DFT results

formula & space group & case & functional & remark & specific surface energy [J m⁻²] & lab value \\
\hline
monoclinic ZrTi$_{2}$N$_{3}$ & C2/m & (100) face, 13.0 Å film & PET-OMat-S (machine-learned potential) & - & 0.9 & - \\
C40 NbSi$_{2}$ & - & (0001) face, 8.8 Å film & GGA-PBE & doubtful: it includes the strain energy of another functional's geometry & 2.2 & - \\
collapsed tetragonal CaFe2As2 & I4/mmm & (101) surface, 3.7 Å film & GGA-PBE & doubtful: it includes the strain energy of another functional's geometry & 1.4 & - \\
PbCl2-type BaCl$_{2}$ & - & (001) face, 9.4 Å film & LAK & doubtful: it includes the strain energy of another functional's geometry & 0.4 & - \\
NbCrC & P4/nmm & (100) surface, 7.7 Å film & SevenNet-l3i5 (machine-learned potential) & - & 2.9 & - \\
hexagonal ZnTe & P6$_{3}$mc & (11-20) face, 8.6 Å film & GGA-PBEsol & - & 0.3 & ZnTe (F-43m): surface energy = 0.56 J/m² ((110) face, fracture energy, fracture experiments) \\
trigonal Ni$_{2}$Cu & P-3m1 & (11-20) face, 6.3 Å film & MEAM (force field) & - & 1.8 & - \\
hexagonal close-packed Pt & - & (10-10) face, 12.0 Å film & LDA & doubtful: it includes the strain energy of another functional's geometry & 1.6 & Pt (Fm-3m): mean surface energy = 2.49 J/m² (by extrapolating the liquid's surface tension to 0 K) \\
tetragonal RbKBrI & P4/mmm & (110) face, 10.6 Å film & PET-OMat-S (machine-learned potential) & - & 0.1 & - \\
trigonal ZrTa$_{2}$C$_{3}$ & P-3m1 & (10-10) face, 11.0 Å film & PET-OMat-S (machine-learned potential) & - & 3.3 & - \\
tetragonal GaIn$_{2}$NAs$_{2}$ & I-4m2 & (100) face, 6.0 Å film & SevenNet-l3i5 (machine-learned potential) & - & 0.6 & - \\
orthorhombic PtNiSi$_{2}$ & Pmc2$_{1}$ & (010) face, 17.4 Å film & GGA-PBEsol & - & 2.3 & - \\